Computed values

revPBE predicts that aluminum oxide chloride (Pmmn, no. 59) (remark: it relaxed far from the starting structure) has a lattice parameter a of 3.192 Å, a lattice constant b of 3.690 Å and a unit cell dimension c of 10.122 Å. When AlOCl (Pmmn) is measured, a = 3.61, b = 3.62, c = 7.67 Å (diffraction, on the paper's own axes).
r2SCAN gives TlHgCl3 (Pnma, no. 62) a lattice parameter a of 9.277 Å, a lattice constant b of 4.393 Å and a unit cell dimension c of 14.036 Å. As measured, it has a = 9.16, b = 4.355, c = 14.04 Å (powder X-ray diffraction, on the paper's own axes).
r²SCAN-L gives filled skutterudite CeFe4P12 (Im-3) a lattice parameter a of 7.802 Å. In the lab, CeFe4P12 (Im-3) shows a = 7.791 Å (single crystal, 300 K, synchrotron X-ray azimuthal scan).
RPA predicts that Mn5Si3-type Y5Si3 (at the r2SCAN geometry) has an energy required to separate the solid into free neutral atoms of 5.14 eV/atom.
MACE-MPA-0 (a learned potential that was trained on PBE), at its own relaxed structure and not DFT's predicts that Sc5Sn3 (P63/mcm, no. 193) has a heat of formation of -0.69 eV/atom.
G0W0@HSE06 predicts that Ba2In2Se5 (Pbca, no. 61) (r2SCAN+rVV10 optimized structure) has a theoretical energy gap of 3.04 eV.
PBEsol gives Ce6Si4S17 (P-1) a magnetic moment of 0.22 μB per atom.
r²SCAN, corrected for spin-orbit coupling predicts that antimony selenide iodide (Pnma, no. 62) has a heat of formation of -0.35 eV/atom. Measurements on it find a formation enthalpy of -77.31 kJ/mol (powder, 298 K, electromotive force).